1. tetragonal Mg3Sc4Hf (space group P4/mmm), Sc(Mg) (q = 0) (site 1 of 2), 32 atoms per supercell: DFT-PBEsol N(E) within ~0.4 eV of EF 1.193 states/eV per atom
2. trigonal Co3AuSn2 (space group P-3m1), (10-10) face, 3.7 Å thick film: DFT (r2SCAN) E_vac − EF 4.43 eV
3. rhombohedral SnGe3Si2N8 (space group R-3m): optB88-vdW computed largest gap near EF 1.462 eV, computed energy gap between occupied and unoccupied states 1.462 eV
4. tetragonal Zr2Ag3 (space group P4/nmm): WC N(E) within ~0.2 eV of EF 0.639 states/eV per atom
5. orthorhombic Hf2SnSiO8 (space group Imm2): DFT-PBEsol directional harmonic mean hole mass ⟨1/mh*⟩⁻¹ 1.688 mₑ, VRH shear modulus G 99.54 GPa, Young's modulus (Voigt–Reuss–Hill average) 259.7 GPa, maximum zone-centre vibrational frequency of the computational cell 832.9 1/cm, energy relative to the composition-weighted average of Sn3SiO8 and Hf3SiO8 in their Immm forms 20.47 meV per atom, Voigt-Reuss-Hill Poisson ratio ν_VRH 0.304
6. orthorhombic FeCo2Al8 (space group Immm), (001) face, 10.6 Å thick film: DFT-PBEsol (remark: not the ground state) average distance from each atom to its closest neighbor 2.416 Å, film thickness (nucleus to nucleus) 9.170 Å, shortest interatomic distance 2.325 Å
7. orthorhombic WMo2Ge6 (space group Immm), (010) face, 8.2 Å thick film: DFT (r2SCAN) average distance from each atom to its closest neighbor 2.648 Å, film thickness (nucleus to nucleus) 6.731 Å, shortest interatomic distance 2.623 Å
8. orthorhombic Ga7P3As3Sb (space group Imm2), Sn(As) (site 2 of 3), 1 out of 6: PBEsol+D3(BJ) computed energy gap between occupied and unoccupied states 0.000 eV
9. monoclinic Sr2VN3 (space group C2/c): hybrid DFT (HSE06) computed bandgap 2.56 eV
10. tetragonal Fe2Pd5Pt (space group I4/mmm): DFT (r2SCAN) formation energy -0.19 eV per atom
11. chalcopyrite MgSiAs2 (space group I-42d), Hf substituting for Mg, 1 in 10: hybrid DFT (HSE06) computed largest gap near EF 1.138 eV, computed energy gap between occupied and unoccupied states 0.295 eV, net magnetic moment of the simulation cell (spin only) 2 μ_B, largest single-site spin moment (m_max) 0.845 μ_B [expt.: undoped MgSiAs2 (I-42d): optical gap 1.83 eV (at an unstated temperature)]
12. trigonal Sr3Ta2TiO9 (space group P-3m1): r²SCAN+SOC N(E) within ~0.4 eV of EF 0.234 states/eV per atom